r2SCAN run on ordered Ru₂Ge₀.₅Si₀.₅ [#187] finished: net magnetic moment μ = 0.44 μB per atom
rVV10 run on ordered W₀.₅Mo₀.₅SeTe [#187], ε_biax = +1% in the (0001) plane finished: calculated min. direct gap = 0.644 eV
MACE-MPA-0 (machine-learned potential) run on NaNbNCl [P-6m2] finished: atomic volume = 14.4 Å³ per atom
PBEsol run on ordered Ba₀.₅Sr₀.₅ZrO₃ [#38] finished: atomic volume = 14.4 Å³ per atom
vdW-DF run on ordered LiTa₀.₅Nb₀.₅O₃ [#12] (remark: doubtful: it includes the strain energy of another functional's geometry) finished: configurational energy (C2 ordering taken as zero) = -0.308 meV per atom
HSE06 run on AlGaInP₃ [#156], constrained to the InGaAlAs₃ lattice finished: calculated min. direct gap = 1.265 eV
PBE+D3 run on lithium oxide bromide antiperovskite finished: E_f = -1.88 eV per atom
PBEsol run on Pt₂CoNi [#65] finished: density of states within about 0.2 eV of the Fermi energy = 1.256 states/eV per atom, mean Fermi velocity ⟨vF⟩ = 3.021 10⁵ m/s, near-EF spin polarization = -58.89 %, highest spin magnetic moment among all atomic sites = 1.863 μ_B
PBE+D3(BJ) run on VMoS₂Te₂ [#156] finished: density of states within about 0.2 eV of the Fermi energy = 0.278 states/eV per atom, near-EF spin polarization = -57.32 %, highest spin magnetic moment among all atomic sites = 0.698 μ_B
PBE run on yttrium orthoscandate [#156] finished: atomic volume = 12.6 Å³ per atom
PET-OMat-S+D3(BJ) (machine-learned potential) run on ordered AlTe₀.₅Se₀.₅ [#160] (remark: without LO-TO splitting) finished: maximum zone-center phonon frequency (no LO-TO splitting) = 443 cm-1
PBEsol run on Y2CdSe4 [P3m1], at 1.5 GPa finished: length of lattice vector a = 4.611 Å, unit-cell parameter c = 12.04 Å, crystallographic density Dx = 4.542 g/cm3, average nearest-neighbor distance ⟨dNN⟩ = 2.616 Å, shortest Cd–X distance (X any atom) = 2.503 Å
r2SCAN+rVV10 run on NbBiBa₂O₆ [#38] (remark: doubtful) finished: electron band mass = 3.07 m0
PBE run on stage-1 rubidium graphite (remark: doubtful) finished: density of states within about 0.4 eV of the Fermi energy = 0.193 states/eV per atom
r2SCAN run on Tl2SnCl6 [Fm-3m] (remark: doubtful) finished: hole conductivity effective mass (directional harmonic mean) = 1.585 m0
MS2 run on AlB₃N₃As [#25] (remark: doubtful) finished: electron band mass = 0.59 m0
r2SCAN run on Zn₂Mg₅O₇ [#71] finished: E_f = -2.62 eV per atom
SevenNet-l3i5 (machine-learned potential) run on Fe₃InO₆ [#146], ε_biax = +2% in the (0001) plane finished: atomic volume = 11.4 Å³ per atom
LDA run on ReTa [#65], uniaxial strain ∥ [010]: +0.5% finished: calculated bandgap = 0.00 eV
PBE run on Ga2Al3As5 [I-4m2], -1.6% biaxial strain in the (001) plane (remark: doubtful) finished: static k value = 13.3
PBE run on K₃Cl₂Br [#187] finished: calculated bandgap = 4.31 eV
PBEsol run on MnCd₃As₂I₂ [#156], ferromagnetic finished: atomic volume = 31.9 Å³ per atom
PET-OMat-S (machine-learned potential) run on Al₇P₂As₅ [#160] finished: elastic stiffness coefficient c44 = 36.45 GPa, Hill-averaged Poisson ratio = 0.257, HV (empirical estimate) = 6.247 GPa, longitudinal wave velocity of the polycrystalline aggregate = 6.224 km s⁻¹, shear sound speed (polycrystalline) = 3.562 km s⁻¹, Debye temperature (elastic) = 415.8 K
PBE run on Rb3NiPb4 [Pmmn] finished: atomic volume = 41.1 Å³ per atom
PBE run on Pb4SSe2Te [C2/m], +2% uniaxial strain along [010] finished: total energy per atom referenced to zero strain = 2.030 meV per atom, longitudinal stress in uniaxial tension (+) or compression (−) = 1.062 GPa
PBE run on Pb₆SSe₂Te₃ [#5], ε_biax = +1.6% in the (100) plane finished: calculated min. direct gap = 0.600 eV
PET-OMat-S+D3(BJ) (machine-learned potential) run on diindium trisulfide [#166], ε_biax = -0.75% in the (0001) plane finished: atomic volume = 21.9 Å³ per atom [observed: unstrained In2S3 (R-3c): volume 21.83 Å³/atom (diffraction)]
SevenNet-l3i5 (machine-learned potential) run on ordered Sn₀.₂₅Si₀.₇₅ [#115] finished: B0 = 62 GPa
rigid-ion Morse (force field) run on SnTiBa₂O₆ [#25], ε_biax = +1.2% in the (100) plane (remark: doubtful) finished: atomic volume = 13.6 Å³ per atom
PET-MAD-S 1.6 (machine-learned potential) run on InGeSbTe4 [I-4m2] finished: atomic volume = 30.9 Å³ per atom
PBEsol run on Pd₅Pt₃ [#35], ε_biax = -1% in the (001) plane finished: density of states within about 0.2 eV of the Fermi energy = 1.905 states/eV per atom, total energy per atom referenced to zero strain = 2.487 meV per atom, half-trace of the in-plane stress tensor (compression negative) = -2.878 GPa
PBE run on ZnPdMg₄ [#12] finished: length of lattice vector a = 10.66 Å, unit-cell parameter b = 3.323 Å, unit-cell parameter c = 6.665 Å, crystallographic density Dx = 3.987 g/cm3, average nearest-neighbor distance ⟨dNN⟩ = 2.769 Å, interaxial angle β in the conventional cell = 108.4 °